{"formula": "KLaTi₂O₆", "sg": "Pmm2", "case": "substitutional sodium impurity at the potassium site, substitution level 1/4", "xc": "PBEsol", "computed width of the largest electronic gap close to EF [eV]": 1.913, "computed occupied-unoccupied gap [eV]": 1.913}
{"formula": "ordered AlIn₀.₅Ga₀.₅O₃", "sg": "P-3m1", "xc": "HSE06@PBE", "computed width of the largest electronic gap close to EF [eV]": 4.140, "computed occupied-unoccupied gap [eV]": 4.140}
{"formula": "ordered Sn₀.₃₇₅Si₀.₆₂₅", "sg": "P-43m", "case": "neutral tin-on-silicon antisite (next to 1 Si and 3 Sn), supercell of 32 atoms", "xc": "r2SCAN", "computed width of the largest electronic gap close to EF [eV]": 0.632, "computed occupied-unoccupied gap [eV]": 0.632}
{"formula": "Ti₂CO₂", "sg": "I-4m2", "case": "substitutional phosphorus impurity at the carbon site, substitution level 1/5", "xc": "LDA", "computed width of the largest electronic gap close to EF [eV]": 0.864, "computed occupied-unoccupied gap [eV]": 0.000}
{"formula": "ordered Sc₀.₇₅In₀.₂₅N", "sg": "P4/mmm", "case": "substitutional zinc impurity at the indium site, substitution level 1/4", "xc": "r2SCAN+D3(BJ)-ATM", "computed width of the largest electronic gap close to EF [eV]": 0.502, "computed occupied-unoccupied gap [eV]": 0.000}
{"formula": "MgLa2GeO6", "sg": "Pmm2", "case": "neutral O vacancy (site 1 of 5), 30-atom cell", "xc": "PBE+D3(BJ)", "computed width of the largest electronic gap close to EF [eV]": 2.960, "computed occupied-unoccupied gap [eV]": 2.960}
{"formula": "CaCd₂P₂", "sg": "P-3m1", "case": "substitutional arsenic impurity at the phosphorus site, substitution level 1/12", "experiment": "undoped CaCd2P2 (P-3m1): band gap = 1.58 eV (powder, photoluminescence)", "xc": "HSE06", "computed width of the largest electronic gap close to EF [eV]": 1.722, "computed occupied-unoccupied gap [eV]": 1.722}
{"formula": "ordered Mg₀.₁₂₅Cd₀.₃₇₅Zn₀.₅O", "sg": "Cm", "case": "substitutional copper impurity at the zinc site (site 1 of 3), Cu doping level: 25%", "xc": "HSEsol", "computed width of the largest electronic gap close to EF [eV]": 1.805, "computed occupied-unoccupied gap [eV]": 1.805, "total magnetic moment per cell [μB]": 1, "largest local spin magnetic moment μ_spin [μB]": 0.743}
{"formula": "ordered AlSe₀.₅S₀.₅", "case": "neutral selenium-site vacancy in a sheet, supercell of 36 atoms", "xc": "revPBE+D3(BJ)", "computed width of the largest electronic gap close to EF [eV]": 1.436, "computed occupied-unoccupied gap [eV]": 1.436}
{"formula": "Ga2AlAs3", "sg": "P21", "case": "S substituting for As (next to 3 Al and 1 Ga), 1 in 12", "xc": "LDA", "computed width of the largest electronic gap close to EF [eV]": 0.578, "computed occupied-unoccupied gap [eV]": 0.000}
{"formula": "Al₃PAsSb", "sg": "Cm", "xc": "HSE06@PBE", "computed width of the largest electronic gap close to EF [eV]": 1.517, "computed occupied-unoccupied gap [eV]": 1.517}
{"formula": "K₂MoO₄", "sg": "Fd-3m", "xc": "HSE06@PBE", "computed width of the largest electronic gap close to EF [eV]": 6.434, "computed occupied-unoccupied gap [eV]": 6.434}
{"formula": "LaYTa₂O₈", "sg": "P2", "case": "substitutional niobium impurity at the tantalum site (site 1 of 2), substitution level 1/4", "xc": "PBEsol", "computed width of the largest electronic gap close to EF [eV]": 3.602, "computed occupied-unoccupied gap [eV]": 3.602}
{"formula": "ordered YSc₀.₅Al₀.₅N₂", "sg": "P2/m", "case": "neutral aluminum-on-yttrium antisite (site 2 of 2), supercell of 32 atoms", "xc": "PBE0", "computed width of the largest electronic gap close to EF [eV]": 2.269, "computed occupied-unoccupied gap [eV]": 2.269}
{"formula": "InGaAlN3", "sg": "Cm", "xc": "PBE0@PBE", "computed width of the largest electronic gap close to EF [eV]": 2.975, "computed occupied-unoccupied gap [eV]": 2.975}
{"formula": "Sn₃N₄", "sg": "P31c", "case": "substitutional aluminum impurity at the tin site (site 1 of 2), substitution level 1/12", "experiment": "undoped Sn3N4 (γ, spinel, Fd-3m): band gap = 1.6 eV (direct, approximate)", "xc": "PBEsol", "computed width of the largest electronic gap close to EF [eV]": 0.649, "computed occupied-unoccupied gap [eV]": 0.000}
{"formula": "ordered Mg₀.₂₅Zn₀.₇₅S₀.₅Se₀.₅", "sg": "P3m1", "case": "neutral sulfur-site vacancy (next to 3 Mg and 1 Zn), supercell of 32 atoms", "xc": "PBE+D3", "computed width of the largest electronic gap close to EF [eV]": 1.477, "computed occupied-unoccupied gap [eV]": 1.477}
{"formula": "LiO", "sg": "P-62m", "case": "neutral oxygen-site vacancy (site 1 of 2), supercell of 36 atoms", "experiment": "undoped LiO (P63/mmc): optical gap = 3.0 eV (powder, 295 K, UV/Vis diffuse reflectance)", "xc": "revPBE", "computed width of the largest electronic gap close to EF [eV]": 2.311, "computed occupied-unoccupied gap [eV]": 2.311}
{"formula": "rhombohedral perovskite LaAlO₃", "case": "neutral aluminum-on-lanthanum antisite, supercell of 40 atoms", "experiment": "undoped LaAlO3 (perovskite, R-3c): band gap = 5.6 eV", "xc": "HSE06@PBE", "computed width of the largest electronic gap close to EF [eV]": 6.481, "computed occupied-unoccupied gap [eV]": 6.481}
{"formula": "GeSi₂N₄", "sg": "P2₁/m", "case": "substitutional indium impurity at the germanium site, substitution level 1/4", "xc": "PBEsol", "remark": "doubtful: the moment doesn't fit the electron count, so bands are partly filled on this k-mesh", "computed width of the largest electronic gap close to EF [eV]": 3.170, "computed occupied-unoccupied gap [eV]": 0.000}
{"formula": "ordered ScIn₀.₅Al₀.₅O₃", "sg": "R3", "xc": "HSE06", "computed width of the largest electronic gap close to EF [eV]": 5.527, "computed occupied-unoccupied gap [eV]": 5.527}
{"formula": "GeHf₅N₈", "sg": "Pm", "xc": "HSE06@PBE", "computed width of the largest electronic gap close to EF [eV]": 2.422, "computed occupied-unoccupied gap [eV]": 2.422}
{"formula": "ordered Mg₀.₂₅Zn₀.₇₅O", "sg": "P3m1", "case": "substitutional yttrium impurity at the magnesium site, substitution level 1/4", "experiment": "Mg0.25Zn0.75O (alloy, P63mc): band gap = 3.83 eV (film, optical absorption)", "xc": "LDA", "computed width of the largest electronic gap close to EF [eV]": 0.918, "computed occupied-unoccupied gap [eV]": 0.000}
{"formula": "ordered In₀.₂₅Ga₀.₅Al₀.₂₅As", "sg": "Pm", "xc": "HSE06", "remark": "doubtful", "computed width of the largest electronic gap close to EF [eV]": 0.857}